DFT results

LDA gives tetragonal TaSiAs(100) (space group #129) (7.0 Å thick film) a density of states within about 0.2 eV of the Fermi energy of 0.642 states/eV per atom.
PBE predicts that pyrite-type MgTe2(111) (8.2 Å thick film) has a WF of 4.78 eV.
PBE gives hexagonal AlSnN2H (space group #187) a theoretical max. energy gap near EF of 0.382 eV and a theoretical E_gap (HOMO-LUMO) of 0.382 eV.
r2SCAN+D3(BJ) predicts that monoclinic YIn2GaN4(010) (space group #8) (3.6 Å thick film) has a surface formation energy of 1.30 J m-2.
PBEsol gives a Cu substitutional on Zn (Cu_Zn) in cubic Ni3Zn (space group #221) (25% Cu-doped) an a-axis length of 3.512 Å, an average distance from the impurity site to the 12 nearest atoms of 2.474 Å and a ΔV/V (per-atom volumes) of -0.877 %.
PBEsol gives tetragonal Ta3Mo3N4(110) (space group #99) (8.5 Å thick film) a density of states within about 0.2 eV of the Fermi energy of 0.576 states/eV per atom.
PBEsol gives orthorhombic ordered Si0.5Ge0.5 (space group #40) a volume per atom of 21.3 Å³ per atom.
LDA gives orthorhombic Ag2SO4 a theoretical Eg of 1.07 eV. Measurements on Ag2SO4 (Fddd) find an optical gap of 3.86 eV (at room temperature, by diffuse reflectance, on a polycrystalline sample).